Relaxed structures from a DFT study of Au on W's site in WO3 (P21/c)

They can include metastable forms and reference structures, such as a clean host or a free molecule. Learned potentials proposed many of the starting structures, and made any amorphous part.

A periodic cell (AuO48W15, charge +1), relaxed in HSE06 with forces of up to 0.32 eV/Å left:
64
Lattice="0 -10.3897 0 10.5708 0 0.0118 5.0934 -5.1948 7.7434" pbc="T T T"
O 9.416 -6.822 0.027
O 6.615 -3.478 0.027
O 3.799 -6.901 0.062
O 9.227 -1.585 0.051
O 3.899 -1.355 0.101
O 2.098 -9.388 0.381
O 7.752 -5.431 1.541
O 5.064 -5.078 1.609
O 10.702 -10.584 1.703
W 6.581 -9.034 1.68
W 6.592 -4.146 1.68
W 1.259 -3.913 1.667
O 7.856 -10.525 1.776
O 5.121 -10.233 1.754
O 2.468 -5.361 1.812
O 10.37 -5.001 1.768
O 5.471 -7.587 2.047
O 2.749 -2.641 2.019
O 8.089 -7.979 2.093
O 10.706 -2.425 2.095
W 4.125 -11.821 2.175
Au 1.604 -9.48 2.243
W 3.861 -6.575 2.247
W 9.354 -6.607 2.24
W 9.097 -11.803 2.257
O 10.77 -7.539 2.323
O 8.042 -2.85 2.26
O 5.485 -2.488 2.328
O 2.934 -8.075 2.509
O 6.476 -4.376 3.704
O 3.767 -11.318 3.814
O 6.545 -9.311 3.815
O 11.82 -4.106 3.824
O 9.222 -11.428 3.948
O 9.092 -6.217 3.934
O 4.017 -6.138 3.918
O 11.668 -9.59 4.119
O 4.932 -13.146 5.417
O 7.612 -12.867 5.416
W 6.405 -3.777 5.357
W 6.553 -9.076 5.537
W 11.841 -3.865 5.545
O 12.929 -12.821 5.62
O 4.982 -7.955 5.639
O 12.919 -7.656 5.571
O 10.261 -13.168 5.668
O 10.206 -7.93 5.721
O 7.644 -7.647 5.665
W 11.704 -8.934 5.766
O 5.279 -10.539 5.926
O 7.858 -5.021 5.924
O 7.88 -10.32 5.963
O 10.559 -5.329 5.985
O 13.186 -5.101 5.953
W 9.185 -11.705 6.127
W 14.381 -11.569 6.097
W 14.514 -6.47 6.097
W 9.07 -6.328 6.074
O 5.303 -5.295 6.084
O 13.175 -10.253 6.21
O 10.522 -10.549 6.284
O 6.326 -13.854 7.53
O 11.739 -14.06 7.7
O 6.417 -8.899 7.691

A periodic cell (AuO48W15, net moment 1 μB), relaxed in HSE06 with forces of up to 0.37 eV/Å left:
64
Lattice="0 -10.3897 0 10.5708 0 0.0118 5.0934 -5.1948 7.7434" pbc="T T T"
O 3.835 -6.874 0.049
O 9.424 -6.885 0.015
O 9.272 -1.551 0.043
O 3.924 -1.388 0.076
O 2.011 -9.444 0.374
O 7.783 -5.441 1.51
W 6.542 -9.048 1.677
O 5.133 -5.061 1.685
O 10.395 -5.1 1.725
W 6.704 -4.085 1.69
W 1.2 -3.903 1.671
O 7.73 -10.583 1.793
O 5.039 -10.213 1.756
O 2.498 -5.35 1.815
O 10.52 -10.456 1.853
O 2.719 -2.614 2.012
O 8.097 -8.038 2.075
O 5.496 -7.591 2.051
O 10.647 -2.566 2.145
W 4.1 -11.82 2.189
W 9.184 -11.647 2.226
Au 1.588 -9.465 2.244
W 9.345 -6.653 2.236
W 3.878 -6.519 2.237
O 8.058 -2.823 2.173
O 5.46 -2.477 2.323
O 2.965 -8.06 2.432
O 10.771 -7.559 2.408
O 6.546 -4.357 3.712
O 3.77 -11.339 3.847
O 6.523 -9.314 3.83
O 11.838 -4.144 3.834
O 9.048 -6.221 3.919
O 4.01 -6.147 3.938
O 9.202 -11.431 3.953
O 11.745 -9.594 4.13
O 4.936 -13.168 5.395
O 7.61 -12.844 5.438
W 6.427 -3.775 5.359
W 6.512 -9.054 5.548
W 11.803 -3.849 5.545
O 10.253 -13.18 5.641
O 12.92 -12.825 5.621
O 4.971 -7.964 5.63
O 12.924 -7.637 5.597
O 10.21 -7.946 5.67
O 7.635 -7.642 5.668
W 11.719 -8.932 5.771
O 5.305 -10.567 5.945
O 7.899 -5.004 5.935
O 7.901 -10.294 5.977
O 10.586 -5.364 5.962
O 13.215 -5.079 5.978
W 9.17 -11.666 6.11
W 14.392 -11.591 6.091
W 14.506 -6.425 6.084
W 9.076 -6.345 6.06
O 5.348 -5.306 6.069
O 10.552 -10.562 6.249
O 13.211 -10.257 6.229
O 6.324 -13.822 7.519
O 11.704 -14.082 7.69
O 6.394 -8.884 7.69
O 11.686 -8.69 7.745

A periodic cell (AuO48W15, charge -1), relaxed in HSE06 with forces of up to 0.16 eV/Å left:
64
Lattice="0 -10.3897 0 10.5708 0 0.0118 5.0934 -5.1948 7.7434" pbc="T T T"
O 4.025 -6.707 0.038
O 9.241 -6.718 0.04
O 4.014 -1.604 0.023
O 9.233 -1.596 0.025
O 2.413 -10.638 1.574
O 10.268 -10.182 1.627
O 7.721 -10.541 1.733
O 5.048 -10.193 1.718
W 6.544 -9.184 1.656
O 2.442 -5.374 1.729
O 10.335 -4.995 1.74
W 1.277 -3.999 1.656
W 6.559 -3.863 1.741
Au 1.282 -9.092 1.812
O 7.727 -5.309 1.808
O 5.07 -5 1.821
O 2.848 -7.967 2.106
O 8.041 -7.946 2.128
O 5.481 -7.587 2.139
O 10.71 -7.545 2.139
O 2.757 -2.8 2.149
O 8.041 -2.711 2.149
O 10.736 -2.412 2.131
W 3.826 -11.715 2.167
W 9.304 -11.694 2.174
W 3.989 -6.555 2.199
W 9.18 -6.55 2.206
O 5.395 -2.387 2.152
O 6.505 -9.353 3.825
O 11.796 -9.399 3.818
O 11.781 -4.167 3.835
O 3.813 -11.356 3.875
O 9.232 -11.394 3.894
O 3.893 -6.243 3.921
O 9.157 -6.229 3.926
O 6.51 -4.111 3.976
W 6.465 -8.994 5.53
W 11.746 -3.803 5.54
O 10.222 -13.188 5.608
O 4.896 -13.149 5.593
O 7.64 -12.775 5.625
O 12.895 -12.812 5.594
W 11.734 -9.007 5.55
O 4.942 -7.993 5.596
O 10.23 -8.007 5.585
O 7.622 -7.625 5.59
O 12.891 -7.642 5.6
W 6.443 -14.144 5.709
O 5.33 -10.568 5.995
O 10.639 -10.575 6.011
O 7.951 -10.225 5.988
O 13.21 -10.227 6.017
O 10.632 -5.386 6.011
O 7.956 -5.051 6.043
O 13.214 -5.05 5.995
W 9.137 -11.601 6.066
W 14.416 -11.591 6.075
W 9.134 -6.392 6.068
W 14.423 -6.407 6.068
O 5.317 -5.381 6.054
O 11.694 -14.025 7.688
O 6.426 -13.927 7.664
O 6.419 -8.849 7.686
O 11.673 -8.828 7.744

A periodic cell (AuO48W15, charge -2, net moment 1 μB), relaxed in HSE06 with forces of up to 0.15 eV/Å left:
64
Lattice="0 -10.3897 0 10.5708 0 0.0118 5.0934 -5.1948 7.7434" pbc="T T T"
O 3.931 -6.822 0.036
O 9.324 -6.806 0.046
O 4.002 -1.567 0.037
O 9.277 -1.604 0.036
O 6.575 -3.595 0.092
O 2.437 -10.635 1.59
O 10.277 -10.23 1.644
W 6.575 -9.185 1.675
O 2.448 -5.389 1.737
W 1.3 -3.992 1.673
O 7.725 -10.565 1.754
O 5.066 -10.201 1.761
Au 1.271 -9.104 1.845
O 7.745 -5.331 1.77
O 5.058 -5.034 1.789
O 10.357 -5.02 1.757
W 6.542 -3.889 1.856
O 8.027 -7.954 2.13
O 5.468 -7.61 2.132
O 10.743 -2.447 2.149
W 3.822 -11.686 2.194
W 9.315 -11.705 2.205
O 2.824 -7.972 2.177
O 10.672 -7.586 2.227
W 3.973 -6.583 2.212
W 9.193 -6.541 2.218
O 2.76 -2.808 2.159
O 8.058 -2.712 2.198
O 5.372 -2.391 2.194
O 6.533 -9.361 3.839
O 9.302 -11.373 3.924
O 3.76 -11.31 3.9
O 3.907 -6.253 3.931
O 9.13 -6.212 3.934
O 6.513 -4.166 3.876
O 11.813 -4.183 3.851
O 11.795 -9.52 4.064
O 4.87 -13.132 5.445
O 7.647 -12.752 5.474
O 10.251 -13.204 5.639
O 12.89 -12.805 5.62
W 6.549 -9.06 5.553
O 4.968 -8.016 5.625
O 10.202 -7.988 5.631
O 7.618 -7.618 5.61
W 11.832 -3.87 5.564
W 6.414 -14.077 5.677
W 11.709 -8.977 5.712
O 12.9 -7.625 5.66
O 5.334 -10.577 5.997
O 7.953 -10.248 5.984
O 5.318 -5.376 6.015
O 10.628 -5.382 6.009
O 13.234 -5.06 5.992
O 7.951 -5.024 6.018
W 9.191 -11.693 6.076
W 14.404 -11.578 6.096
W 14.496 -6.484 6.07
W 9.109 -6.363 6.08
O 10.6 -10.581 6.184
O 13.225 -10.231 6.182
O 6.4 -13.875 7.479
O 11.71 -14.056 7.7
O 6.434 -8.862 7.699

A periodic cell (AuO48W15, charge -3), relaxed in HSE06 with forces of up to 0.13 eV/Å left:
64
Lattice="0 -10.3897 0 10.5708 0 0.0118 5.0934 -5.1948 7.7434" pbc="T T T"
O 3.807 -6.915 0.014
O 9.401 -6.918 0.031
O 3.976 -1.565 0.016
O 9.272 -1.586 0.015
O 6.609 -3.599 0.08
O 2.476 -10.586 1.623
O 7.735 -10.567 1.746
O 10.318 -10.26 1.653
O 5.095 -10.229 1.738
W 6.586 -9.177 1.661
O 2.457 -5.369 1.73
O 7.779 -5.366 1.682
O 5.056 -5.078 1.68
O 10.381 -5.051 1.725
W 1.3 -3.98 1.659
W 6.55 -3.902 1.924
Au 11.844 -9.092 1.974
O 8.011 -7.966 2.131
O 5.445 -7.641 2.096
O 10.717 -2.478 2.138
W 3.82 -11.666 2.193
W 9.32 -11.683 2.204
W 3.975 -6.567 2.204
W 9.19 -6.533 2.208
O 2.735 -2.786 2.156
O 8.05 -2.709 2.186
O 5.35 -2.422 2.16
O 2.797 -7.928 2.288
O 10.633 -7.617 2.32
O 6.514 -4.264 3.735
O 6.511 -9.369 3.823
O 11.797 -4.182 3.839
O 3.771 -11.293 3.899
O 9.327 -11.337 3.917
O 3.972 -6.187 3.919
O 9.093 -6.167 3.918
O 11.796 -9.773 4.329
O 4.88 -13.14 5.31
O 7.696 -12.791 5.28
W 6.485 -9.037 5.533
W 11.771 -3.83 5.546
O 10.258 -13.18 5.615
O 12.903 -12.814 5.609
O 4.978 -7.991 5.6
O 10.221 -7.959 5.612
O 7.633 -7.646 5.587
O 12.946 -7.635 5.607
W 6.433 -14.037 5.681
W 11.727 -8.962 5.839
O 5.35 -10.586 5.99
O 7.916 -10.267 5.984
O 10.61 -5.362 6.001
O 5.319 -5.341 6.031
O 13.218 -5.053 5.986
O 7.922 -5.038 6
W 9.132 -11.648 6.09
W 14.421 -11.611 6.101
W 9.099 -6.375 6.058
W 14.459 -6.415 6.056
O 10.535 -10.594 6.324
O 13.285 -10.265 6.297
O 6.429 -13.668 7.346
O 11.72 -14.057 7.682
O 6.435 -8.848 7.683

A periodic cell (AuO48W15, charge -2, net moment 1 μB), relaxed in HSE06 with forces of up to 0.18 eV/Å left:
64
Lattice="0 -10.3897 0 10.5708 0 0.0118 5.0934 -5.1948 7.7434" pbc="T T T"
O 3.938 -6.83 0.028
O 9.288 -6.804 0.036
O 3.959 -1.563 0.025
O 9.29 -1.606 0.034
O 6.58 -3.592 0.09
O 2.425 -10.635 1.594
O 10.272 -10.219 1.624
O 5.056 -10.199 1.724
W 6.549 -9.195 1.666
O 2.45 -5.386 1.734
O 10.354 -5.017 1.722
W 1.279 -3.999 1.663
O 7.726 -10.55 1.759
Au 1.263 -9.1 1.845
O 7.749 -5.315 1.775
O 5.057 -5.03 1.777
W 6.528 -3.889 1.862
O 5.469 -7.606 2.122
O 10.754 -2.442 2.143
W 3.8 -11.703 2.188
W 9.314 -11.704 2.201
O 2.823 -7.972 2.171
O 8.022 -7.947 2.154
O 10.674 -7.571 2.202
W 3.964 -6.582 2.204
W 9.173 -6.554 2.214
O 2.762 -2.815 2.181
O 8.065 -2.694 2.196
O 5.373 -2.374 2.171
O 6.516 -9.38 3.831
O 11.803 -4.208 3.847
O 9.317 -11.37 3.92
O 3.766 -11.302 3.891
O 3.908 -6.259 3.924
O 9.148 -6.202 3.929
O 6.501 -4.14 3.858
O 11.782 -9.481 4.057
O 4.863 -13.127 5.45
O 7.639 -12.737 5.467
O 10.25 -13.215 5.641
O 12.879 -12.798 5.593
W 6.606 -9.108 5.55
O 4.965 -8.033 5.631
O 10.189 -7.978 5.644
O 7.606 -7.613 5.58
W 11.893 -3.921 5.564
W 6.412 -14.062 5.679
W 11.704 -8.961 5.716
O 12.89 -7.602 5.67
O 5.322 -10.574 6.004
O 7.964 -10.246 5.964
W 3.979 -6.546 6.048
O 5.318 -5.374 6.003
O 10.617 -5.373 6.026
O 13.251 -5.053 5.976
O 7.936 -5.012 5.991
W 9.245 -11.751 6.062
W 14.388 -11.573 6.087
W 9.096 -6.355 6.068
O 10.598 -10.576 6.176
O 13.213 -10.217 6.162
O 6.405 -13.875 7.475
O 11.725 -14.048 7.694
O 6.45 -8.856 7.691

A periodic cell (AuO48W15, charge +1), relaxed in HSE06 with forces of up to 0.25 eV/Å left:
64
Lattice="0 -10.3897 0 10.5708 0 0.0118 5.0934 -5.1948 7.7434" pbc="T T T"
O 9.182 -1.559 0.033
O 4.069 -1.522 0.03
O 3.892 -6.765 0.09
O 9.396 -6.786 0.063
O 2.036 -9.375 0.254
O 2.178 -10.491 1.036
O 7.752 -5.358 1.609
W 6.64 -3.973 1.647
O 4.945 -10.144 1.731
O 10.19 -10.113 1.703
W 6.509 -9.126 1.664
O 5.095 -4.991 1.72
W 1.233 -3.928 1.654
O 7.64 -10.538 1.756
O 2.474 -5.248 1.78
O 10.337 -4.991 1.78
Au 11.801 -9.091 2.041
O 2.664 -2.553 1.999
O 8.048 -7.946 2.077
O 5.444 -7.562 2.125
O 7.992 -2.733 2.138
O 10.653 -2.38 2.127
W 4.037 -11.774 2.174
W 9.222 -11.663 2.214
W 9.22 -6.571 2.221
W 3.944 -6.513 2.231
O 2.787 -7.918 2.321
O 5.422 -2.431 2.261
O 10.743 -7.505 2.4
O 6.483 -9.307 3.812
O 6.525 -4.242 3.777
O 11.804 -4.054 3.816
O 3.793 -11.378 3.859
O 9.147 -11.423 3.933
O 9.03 -6.19 3.909
O 3.971 -6.127 3.935
O 11.666 -9.58 3.964
W 6.435 -8.989 5.524
O 12.921 -7.678 5.529
W 6.474 -3.904 5.46
W 11.723 -3.774 5.528
O 4.979 -13.216 5.626
O 10.215 -13.155 5.617
W 11.772 -9.036 5.648
O 10.246 -7.981 5.591
O 4.942 -7.948 5.599
O 7.649 -7.676 5.64
O 7.596 -12.925 5.694
O 12.931 -12.836 5.652
O 5.296 -10.566 5.941
O 10.6 -5.36 5.929
O 7.863 -10.296 5.993
W 9.173 -6.447 6.043
O 7.902 -5.116 5.96
O 13.176 -5.069 5.98
W 9.096 -11.604 6.13
W 14.445 -11.648 6.097
O 13.192 -10.288 6.106
W 14.406 -6.384 6.087
O 5.323 -5.335 6.134
O 10.551 -10.56 6.156
O 11.642 -14.037 7.693
O 6.345 -8.863 7.678
O 11.681 -8.731 7.691

A periodic cell (AuO48W15, net moment 1 μB), relaxed in DD-RSH-CAM with forces of up to 0.32 eV/Å left:
64
Lattice="0 -10.3897 0 10.5708 0 0.0118 5.0934 -5.1948 7.7434" pbc="T T T"
O 3.836 -6.802 0.046
O 9.266 -1.471 0.035
O 3.953 -1.351 0.069
O 2.031 -9.429 0.392
O 7.84 -5.385 1.55
W 6.541 -9.05 1.675
O 5.189 -5.103 1.72
W 6.715 -4.082 1.691
W 1.202 -3.902 1.673
O 5.071 -10.252 1.8
O 10.448 -5.134 1.792
O 7.769 -10.532 1.854
O 10.55 -10.491 1.905
O 2.547 -5.304 1.869
O 8.043 -7.975 2.026
O 5.454 -7.632 2.001
O 2.682 -2.571 1.959
O 8.019 -2.774 2.126
O 10.608 -2.596 2.068
W 4.1 -11.835 2.178
W 9.187 -11.641 2.23
Au 1.579 -9.443 2.24
W 9.333 -6.647 2.242
W 3.879 -6.513 2.234
O 5.419 -2.53 2.282
O 2.935 -8.018 2.398
O 10.699 -7.61 2.358
O 6.564 -4.292 3.714
O 3.762 -11.403 3.831
O 6.515 -9.237 3.841
O 11.826 -4.057 3.842
O 9.044 -6.273 3.925
O 4.031 -6.206 3.927
O 9.212 -11.502 3.952
O 11.741 -9.523 4.124
O 4.994 -13.123 5.424
W 6.436 -3.778 5.367
O 7.66 -12.907 5.508
W 11.806 -3.846 5.55
W 6.517 -9.052 5.555
O 12.971 -7.687 5.637
O 10.303 -13.133 5.699
O 12.97 -12.882 5.681
O 5.016 -7.925 5.689
O 10.263 -7.899 5.705
O 7.682 -7.697 5.724
W 11.726 -8.929 5.772
O 5.256 -10.522 5.894
O 7.854 -10.348 5.92
O 10.531 -5.313 5.92
O 7.84 -5.07 5.924
O 13.163 -5.134 5.919
O 5.292 -5.266 6.014
W 9.169 -11.658 6.112
W 14.392 -11.585 6.087
W 14.499 -6.422 6.081
W 9.075 -6.346 6.061
O 10.505 -10.515 6.205
O 13.166 -10.307 6.18
O 6.28 -13.92 7.524
O 11.704 -14.157 7.7
O 14.533 -12.007 7.748
O 6.398 -8.967 7.699
O 11.689 -8.751 7.741

A periodic cell (AuO48W15, charge -1), relaxed in DD-RSH-CAM with forces of up to 0.22 eV/Å left:
64
Lattice="0 -10.3897 0 10.5708 0 0.0118 5.0934 -5.1948 7.7434" pbc="T T T"
O 4.026 -6.63 0.031
O 9.241 -6.642 0.033
O 6.579 -3.697 0.008
O 4.02 -1.531 0.017
O 9.233 -1.518 0.019
O 2.469 -10.574 1.629
O 10.325 -10.226 1.688
W 6.546 -9.189 1.659
W 1.276 -4.003 1.658
W 6.562 -3.867 1.737
O 7.761 -10.491 1.794
O 5.096 -10.235 1.766
Au 1.285 -9.085 1.812
O 2.483 -5.324 1.786
O 10.38 -5.038 1.786
O 7.772 -5.258 1.857
O 5.118 -5.038 1.867
O 2.804 -7.914 2.048
O 7.996 -7.895 2.073
O 5.435 -7.626 2.085
O 10.658 -7.589 2.078
O 2.714 -2.752 2.094
O 7.998 -2.664 2.101
O 10.686 -2.455 2.078
O 5.355 -2.428 2.107
W 3.829 -11.718 2.167
W 9.301 -11.698 2.174
W 3.986 -6.557 2.196
W 9.177 -6.555 2.203
O 6.497 -9.278 3.833
O 11.792 -9.319 3.823
O 11.775 -4.091 3.841
O 9.237 -11.466 3.888
O 3.82 -11.431 3.873
O 3.899 -6.316 3.912
O 9.156 -6.304 3.918
O 6.503 -4.046 3.982
W 6.468 -8.993 5.535
W 11.75 -3.801 5.543
O 4.945 -13.11 5.648
W 11.738 -9.003 5.55
O 4.989 -7.951 5.649
O 10.277 -7.965 5.63
O 7.667 -7.68 5.647
W 6.449 -14.148 5.706
O 10.27 -13.146 5.659
O 12.941 -12.867 5.651
O 7.689 -12.833 5.679
O 12.938 -7.693 5.652
O 5.28 -10.526 5.949
O 7.903 -10.281 5.932
O 13.167 -5.104 5.937
O 10.589 -10.531 5.963
O 13.161 -10.281 5.964
O 5.268 -5.337 6.007
O 10.581 -5.344 5.96
O 7.907 -5.103 5.989
W 9.134 -11.596 6.065
W 14.411 -11.586 6.073
W 9.128 -6.389 6.064
W 14.418 -6.403 6.064
O 11.693 -14.104 7.693
O 6.428 -13.993 7.675
O 6.416 -8.926 7.692

A periodic cell (AuO48W15, charge -2, net moment 1 μB), relaxed in DD-RSH-CAM with forces of up to 0.20 eV/Å left:
64
Lattice="0 -10.3897 0 10.5708 0 0.0118 5.0934 -5.1948 7.7434" pbc="T T T"
O 3.936 -6.751 0.032
O 9.331 -6.734 0.042
O 4.006 -1.492 0.031
O 9.278 -1.526 0.031
O 6.572 -3.655 0.098
O 2.491 -10.575 1.636
O 10.332 -10.276 1.702
W 6.577 -9.19 1.678
W 1.3 -3.997 1.676
O 7.768 -10.513 1.816
O 5.115 -10.243 1.809
Au 1.272 -9.099 1.835
O 2.492 -5.339 1.796
O 7.79 -5.28 1.82
O 5.105 -5.073 1.834
O 10.403 -5.065 1.806
W 6.544 -3.892 1.854
O 2.783 -7.922 2.114
O 7.982 -7.903 2.075
O 5.423 -7.651 2.081
O 2.716 -2.759 2.104
O 10.693 -2.493 2.097
O 5.333 -2.43 2.149
W 3.824 -11.689 2.192
W 9.314 -11.711 2.205
O 10.623 -7.631 2.169
W 3.971 -6.589 2.209
W 9.191 -6.548 2.217
O 8.016 -2.666 2.153
O 6.527 -9.283 3.847
O 3.762 -11.38 3.897
O 9.306 -11.445 3.918
O 3.912 -6.331 3.925
O 9.132 -6.288 3.929
O 6.509 -4.107 3.876
O 11.808 -4.106 3.858
O 11.781 -9.443 4.068
O 4.918 -13.094 5.489
O 7.69 -12.806 5.522
W 6.549 -9.058 5.557
W 11.832 -3.868 5.566
W 6.42 -14.086 5.673
O 10.295 -13.163 5.693
O 12.937 -12.858 5.675
W 11.71 -8.973 5.717
O 5.01 -7.975 5.681
O 10.245 -7.943 5.681
O 7.662 -7.67 5.669
O 12.942 -7.672 5.717
O 7.907 -10.297 5.932
O 13.186 -5.111 5.939
O 5.287 -10.533 5.953
O 5.267 -5.335 5.964
O 10.579 -5.337 5.961
O 7.905 -5.077 5.961
W 9.188 -11.686 6.076
W 14.401 -11.571 6.093
O 10.553 -10.538 6.137
O 13.178 -10.281 6.133
W 14.49 -6.478 6.069
W 9.105 -6.358 6.076
O 6.411 -13.939 7.474
O 11.711 -14.135 7.707
O 6.432 -8.939 7.706

A periodic cell (AuO48W15, charge -3), relaxed in DD-RSH-CAM with forces of up to 0.17 eV/Å left:
64
Lattice="0 -10.3897 0 10.5708 0 0.0118 5.0934 -5.1948 7.7434" pbc="T T T"
O 3.802 -6.851 0.012
O 9.421 -6.854 0.029
O 3.98 -1.49 0.011
O 9.268 -1.51 0.011
O 6.607 -3.657 0.082
O 2.532 -10.531 1.663
O 10.366 -10.307 1.706
W 6.586 -9.18 1.665
O 7.826 -5.312 1.725
O 5.102 -5.116 1.715
W 1.299 -3.984 1.663
O 7.778 -10.512 1.81
O 5.144 -10.274 1.788
O 2.502 -5.316 1.789
O 10.428 -5.096 1.777
W 6.553 -3.9 1.921
Au 11.846 -9.088 1.975
O 5.397 -7.684 2.046
O 7.965 -7.912 2.075
O 2.688 -2.735 2.102
O 8.006 -2.662 2.142
O 5.309 -2.46 2.113
O 10.664 -2.526 2.085
W 3.821 -11.668 2.192
W 9.32 -11.688 2.205
O 2.758 -7.88 2.236
W 3.973 -6.571 2.202
W 9.19 -6.54 2.209
O 10.587 -7.66 2.276
O 6.512 -4.209 3.727
O 6.503 -9.288 3.832
O 11.79 -4.104 3.847
O 3.766 -11.358 3.895
O 9.333 -11.405 3.912
O 3.982 -6.261 3.914
O 9.095 -6.24 3.917
O 11.773 -9.713 4.324
O 4.928 -13.098 5.342
O 7.739 -12.839 5.318
W 6.487 -9.032 5.539
O 7.677 -7.697 5.647
W 11.772 -3.827 5.552
W 6.441 -14.047 5.675
O 10.305 -13.138 5.671
O 12.95 -12.869 5.665
O 5.022 -7.949 5.656
O 10.264 -7.913 5.66
O 12.987 -7.68 5.658
W 11.728 -8.959 5.848
O 5.303 -10.541 5.949
O 7.869 -10.315 5.93
O 7.879 -5.09 5.941
O 13.171 -5.105 5.93
O 5.271 -5.305 5.981
O 10.561 -5.318 5.954
W 9.125 -11.643 6.088
W 14.419 -11.607 6.099
W 9.094 -6.37 6.055
W 14.454 -6.41 6.054
O 10.485 -10.548 6.281
O 13.24 -10.313 6.257
O 6.45 -13.745 7.338
O 11.72 -14.135 7.69
O 6.432 -8.924 7.691

A periodic cell (AuO48W15, charge -2, net moment 1 μB), relaxed in DD-RSH-CAM with forces of up to 0.25 eV/Å left:
64
Lattice="0 -10.3897 0 10.5708 0 0.0118 5.0934 -5.1948 7.7434" pbc="T T T"
O 3.942 -6.759 0.025
O 9.293 -6.731 0.032
O 3.961 -1.488 0.019
O 9.291 -1.529 0.029
O 6.579 -3.653 0.097
O 2.48 -10.576 1.639
O 10.326 -10.265 1.682
W 6.554 -9.2 1.67
W 1.281 -4.005 1.665
O 7.769 -10.5 1.822
O 5.106 -10.242 1.771
Au 1.266 -9.096 1.835
O 2.495 -5.336 1.793
O 7.795 -5.265 1.825
O 5.105 -5.069 1.823
O 10.401 -5.062 1.77
W 6.532 -3.892 1.86
O 2.782 -7.923 2.109
O 7.978 -7.896 2.099
O 5.426 -7.647 2.072
O 10.624 -7.616 2.144
O 2.718 -2.767 2.126
O 10.705 -2.488 2.09
O 5.334 -2.414 2.125
W 3.803 -11.705 2.186
W 9.312 -11.711 2.2
W 3.963 -6.588 2.202
W 9.172 -6.56 2.212
O 8.026 -2.651 2.15
O 6.508 -9.304 3.839
O 3.77 -11.372 3.887
O 9.322 -11.443 3.915
O 3.915 -6.338 3.919
O 9.152 -6.278 3.925
O 6.496 -4.08 3.858
O 11.796 -4.133 3.853
O 11.767 -9.399 4.06
O 4.909 -13.089 5.495
O 7.679 -12.788 5.514
O 12.924 -12.849 5.648
W 6.604 -9.107 5.552
O 7.648 -7.663 5.638
W 11.89 -3.921 5.564
W 6.417 -14.071 5.676
O 10.293 -13.173 5.699
W 11.704 -8.956 5.721
O 5.007 -7.991 5.69
O 10.231 -7.934 5.696
O 12.931 -7.648 5.726
O 7.916 -10.296 5.911
O 7.892 -5.064 5.931
O 13.2 -5.106 5.922
O 5.275 -10.53 5.963
O 5.266 -5.333 5.952
O 10.569 -5.328 5.979
W 9.241 -11.742 6.065
W 14.385 -11.565 6.084
O 10.55 -10.532 6.128
O 13.166 -10.266 6.11
W 14.545 -6.537 6.062
W 9.092 -6.349 6.065
O 6.417 -13.942 7.469
O 11.727 -14.126 7.7
O 6.449 -8.933 7.698

A periodic cell (AuO48W15, charge +1), relaxed in DD-RSH-CAM with forces of up to 0.32 eV/Å left:
64
Lattice="0 -10.3897 0 10.5708 0 0.0118 5.0934 -5.1948 7.7434" pbc="T T T"
O 4.073 -1.46 0.023
O 9.181 -1.484 0.025
O 3.888 -6.692 0.078
O 9.398 -6.715 0.051
O 2.021 -9.449 0.276
O 2.213 -10.472 1.086
O 10.235 -10.162 1.748
W 6.513 -9.135 1.667
O 7.802 -5.308 1.65
W 6.643 -3.976 1.651
W 1.24 -3.938 1.662
O 7.669 -10.499 1.822
O 4.979 -10.182 1.781
O 2.515 -5.209 1.837
O 5.145 -5.034 1.755
O 10.384 -5.027 1.835
Au 11.797 -9.087 2.033
O 8.003 -7.898 2.024
O 2.645 -2.529 1.954
O 5.398 -7.601 2.072
O 7.961 -2.693 2.088
O 10.621 -2.417 2.073
W 4.039 -11.791 2.168
W 9.226 -11.674 2.209
W 9.21 -6.572 2.22
W 3.939 -6.519 2.221
O 5.391 -2.474 2.216
O 2.756 -7.885 2.262
O 10.687 -7.539 2.342
O 3.791 -11.446 3.848
O 6.476 -9.227 3.824
O 6.533 -4.176 3.772
O 11.798 -3.98 3.828
O 9.165 -11.489 3.921
O 9.02 -6.256 3.906
O 3.979 -6.202 3.921
O 11.664 -9.494 3.975
W 6.441 -8.986 5.533
W 6.479 -3.891 5.452
W 11.727 -3.771 5.535
O 10.295 -7.925 5.639
O 12.971 -7.721 5.582
O 5.034 -13.162 5.655
O 10.27 -13.105 5.671
O 7.652 -12.98 5.728
O 12.978 -12.893 5.712
W 11.777 -9.023 5.657
O 4.994 -7.901 5.659
O 7.696 -7.733 5.702
O 5.237 -10.514 5.897
O 7.809 -10.357 5.928
O 10.537 -5.307 5.887
O 7.839 -5.17 5.932
O 13.129 -5.123 5.919
W 9.163 -6.44 6.043
W 9.093 -11.595 6.124
W 14.438 -11.638 6.095
O 10.493 -10.507 6.11
O 13.139 -10.336 6.064
W 14.402 -6.376 6.082
O 5.271 -5.279 6.084
O 11.642 -14.117 7.704
O 6.352 -8.94 7.693
O 11.68 -8.793 7.696
